[DFT-r2SCAN] orthorhombic Ba₃Mn₂O₅ (space group Immm, orthorhombic), at the lattice parameters of Ba₃Cu₂O₅: mean nearest-neighbour (NN) spacing = 2.183 Å, average Mn-site bond length (4 nearest neighbors) = 1.990 Å
[DFT-HSE06] monoclinic CaTiAs₂O₈ (space group C2/m, monoclinic): formation energy = -2.17 eV/atom
[TPSS] orthorhombic La₂AlSi (space group Amm2, orthorhombic), biaxially strained by -4.5% in the (010) plane: electronic DOS in a window of about ±0.2 eV centered on the Fermi energy = 0.716 states/eV per atom
[DFT-r2SCAN] monoclinic NiMo₂Si₂ (space group C2/m, monoclinic), -1% strain applied along the [001] axis: electronic DOS in a window of about ±0.2 eV centered on the Fermi energy = 0.456 states/eV per atom, E(ε) − E(0) = 0.978 meV per atom, uniaxial tensile stress (negative in compression) = -2.118 GPa
[DFT-PBEsol] hexagonal manganese monogermanide (space group P6/mmm, hexagonal), antiferromagnetic order between adjacent (0001) planes: magnetic moment = 0.00 Bohr magnetons per atom; vs measured: MnGe (cubic B20 (FeSi type), P213): saturation moment per atom 1 μB (ceramic, high-field magnetisation)
[TASK] cubic TiMnPtIn (space group F4̄3m, cubic) (remark: doubtful): electronic DOS in a window of about ±0.2 eV centered on the Fermi energy = 1.057 states/eV per atom, Fermi velocity averaged over the Fermi surface = 3.045 10⁵ m/s, degree of spin polarisation around EF = -63.26 %, highest spin magnetic moment among all atomic sites = 3.972 Bohr magnetons
[DFT-r2SCAN] tetragonal GeTe₃ (space group P4/mmm, tetragonal): formation energy = 0.09 eV/atom
[DFT-HSE06] InScB2N4 (space group I-42m): calculated lowest direct bandgap = 3.522 eV, GH = 68.27 GPa, VRH-averaged elastic modulus E = 186.1 GPa, stiffness matrix element C11 = 300.8 GPa, stiffness matrix element C12 = 176.1 GPa, stiffness matrix element C13 = 157.0 GPa
[DFT-PBEsol] monoclinic CuFe₃PtNi (space group Pm, monoclinic): formation energy = 0.01 eV/atom
[DFT-HSE06] cubic FeIrMnGa (space group F4̄3m, cubic): electronic DOS in a window of about ±0.2 eV centered on the Fermi energy = 0.482 states/eV per atom, degree of spin polarisation around EF = -43.60 %, highest spin magnetic moment among all atomic sites = 4.136 Bohr magnetons
[DFT-r2SCAN] tetragonal Mg₂CuAlSe₄ (space group I4̄2m, tetragonal): stiffness matrix element C13 = 50.15 GPa, stiffness matrix element C33 = 80.91 GPa, stiffness matrix element C44 = 29.79 GPa, Voigt-Reuss-Hill Poisson ratio ν_VRH = 0.332, polycrystalline longitudinal sound velocity = 4.739 km/s, polycrystalline transverse sound velocity = 2.378 km/s
[DFT-r2SCAN] orthorhombic Ti₄CoGa₃ (space group Pmm2, orthorhombic): density = 6.245 g/cc, mean nearest-neighbour (NN) spacing = 2.510 Å, lattice parameter along the a axis = 3.093 Å, lattice parameter b = 3.990 Å, c lattice constant = 9.903 Å, average Ti-site bond length (7 nearest neighbors) = 2.690 Å
[mBEEF] trigonal Sn₆SiC (space group P3m1, trigonal): formation energy = 0.51 eV/atom
[PET-OMAD-S (machine-learned potential)] monoclinic Au₃BiS₄ (space group C2/m, monoclinic): formation energy = -0.07 eV/atom
[DFT-r2SCAN] trigonal In₂Ga₂NSb₃ (space group P3m1, trigonal): atomic volume = 27.5 Å³ per atom
[MACE-MPA-0 (machine-learned potential)] cubic MnCu₂Ga (space group Fm3̄m, cubic), starting from the I4/mmm structure: atomic volume = 13.4 Å³ per atom
[DD-RSH-CAM] monoclinic Mg₂HgZnS₄ (space group Cm, monoclinic), biaxially strained by -1.5% in the (010) plane: calculated lowest direct bandgap = 3.072 eV, median optical excitation energy = 8.041 eV
[DFT-r2SCAN] Sr2TiNbO6 (space group I4/m): calculated band gap = 0.00 eV
[SevenNet-l3i5 (machine-learned potential)] rhombohedral Ru₃Sn₄ (space group R3̄m, rhombohedral): compression modulus = 117 GPa
[MACE-MPA-0 (machine-learned potential)] monoclinic Ag₄Hg₂SiGeSe₄Te₄ (space group C2, monoclinic): formation energy = -0.19 eV/atom
[DFT-PBEsol] rhombohedral LaAlS₃ (space group R3̄c, rhombohedral) (remark: without LO-TO splitting): highest-frequency Γ mode without LO–TO splitting = 384 cm^-1
[vdW-DF-C09] tetragonal GaAl₄P₅ (space group I4̄m2, tetragonal), at the lattice parameters of GaAl₄As₅: hole conductivity effective mass (directional harmonic mean) = 0.279 m_0
[r2SCAN+D3(BJ)] ZnSnS3 (space group R-3): hole conductivity effective mass (directional harmonic mean) = 0.539 m_0
[evGW0@r2SCAN] tetragonal Ga₅H₉ (space group I4mm, tetragonal), under 1 GPa pressure: lowest photon energy hν with α ≥ 10 μm⁻¹ = 4.871 eV, reflectivity at 589 nm = 12.05 %, refractive index at 589 nm = 2.063, k (589 nm) = 0.000, refractive index at 193 nm = 2.854, k (193 nm) = 1.693